Calculated properties

| Crystal | Symmetry | Method | Average volume per atom [Å³ per atom] | experiment |
|---|---|---|---|---|
| SrMnO4 | P21/c | r2SCAN+U | 14.2 | - |
| Ti6C5Sb | R3m | DFT (r2SCAN) | 11.7 | - |
| Zr2Pd2CuAu3 | P2_1/m | DFT (r2SCAN) | 16.9 | - |
| AgVMoS4 | Pmma | r2SCAN+rVV10 | 18.8 | - |
| scheelite-type HfSiO4 | - | PBE0 | 9.7 | HfSiO4 (I41/amd): volume 10.73 Å³/atom (diffraction) |
| PbCu4Au3O12 | Im-3 | hybrid DFT (HSE06) | 10.4 | - |
| Ca3Zn3Te2O12 | Ia-3d | DFT (r2SCAN) | 12.4 | volume 12.60 Å³/atom (diffraction) |
| LiAlGe2P4 | Pc | DFT (r2SCAN) | 20.3 | - |